Calculated properties

| compound | space group | system | method | calculated electronic band gap [eV] | experimental value |
|---|---|---|---|---|---|
| Ruddlesden-Popper SnSr2O4 | I4/mmm, #139 | - | GW (G₀W₀@PBE) | 4.2 | SnSr2O4 (Cmce): optical gap = 4.6 eV (roughly, at an unstated temperature, by optical absorption) |
| ordered Ge0.5Si0.5O2 | C2, #5 | -0.5% [001] uniaxial strain | rSCAN | 4.8 | - |
| CuAu-ordered Ga0.5Al0.5N | - | -1% equibiaxial strain in (110) | DFT-PBEsol | 2.7 | - |
| MoSnInYS8 | I-4m2, #119 | - | vdW-DF2 | 0.0 | - |
| YScGaN3 | Cm | +4.5% biaxial strain in the (001) plane, other dimensions held | vdW-DF-cx | 0.8 | - |
| ZnCu3O4 | Pmm2, #25 | - | DFT-r2SCAN | 0.0 | - |
| ordered Cd0.5Zn0.5O | P-4m2, #115 | - | HSE03 | 1.3 | - |
| cubic AlPt3 | - | - | DFT-PBE | 0.0 | - |